Computed values

LiHS (space group Ama2); LDA; volume 14.3 Å³/atom [measured: volume 15.90 Å³/atom (diffraction)]
Ga4BP4Sb (space group R3m, rhombohedral), at 9 GPa; r²SCAN; volume 18.3 Å³/atom
InAl5P6 (indium aluminum phosphide) (space group C222, orthorhombic); HSE06; calculated electronic band gap 2.32 eV
CuAuSn (space group F-43m); r2SCAN+D3(BJ); electronic density of states near the Fermi level (within about 0.2 eV) 0.325 states/eV per atom; average vF 12.71 10⁵ m/s